Simulation summary

Task: estimate the PBE+D2 result for wurtzite aluminium nitride.
Answer: m_h* (harmonic average over directions) 0.663 m₀

Q: What does PBE+U give for EuNa₁₀Sn₁₂ (space group I4̄3m, #217)?
A: The net spin moment is 0.30 Bohr magnetons per atom.

Q: What does DFT (PBEsol) give for TiSe (space group Pnma)?
A: The a is 6.403 Å, the unit cell dimension b is 3.410 Å, the unit-cell edge length c is 6.174 Å, the mass per unit volume is 6.249 g/cm^3, the average nearest-neighbor distance ⟨d_NN⟩ is 2.513 Å and the min. Se–1NN distance is 2.513 Å.
When it is measured, a = 6.462, b = 3.494, c = 6.222 Å (X-ray diffraction, on the paper's own axes).

Q: What does DFT (PBEsol) give for TiRuNiIr (space group P4mm)?
A: The volume is 13.3 Å³ per atom.